Within PET-OMAD-S (machine-learned potential), delta′-niobium nitride (space group P6$_{3}$/mmc, #194) (pressurized to 5 GPa) is found to have an atomic volume of 10.3 A^3/atom. When NbN (P63/mmc) at ambient pressure is measured, the volume is 10.55 Å³/atom (diffraction).
ordered Hf$_{0.5}$Ti$_{0.5}$Se$_{2}$ (space group P2/m, #10) (pressurized to 4 GPa) was studied in r2SCAN+D3(BJ), where its atomic volume equals 21.5 A^3/atom.
Within HSE06+D3(BJ), Zn$_{6}$Te$_{5}$S (space group Cm, #8) (-1% biaxial strain parallel to (001)) is found to have an atomic volume of 25.1 A^3/atom.
Within PBEsol, rutile iridium oxide (uniaxial strain ε = -1% along [100]) is found to have an atomic volume of 10.5 A^3/atom. When unstrained IrO2 (P42/mnm) is measured, the volume is 10.68 Å³/atom (diffraction).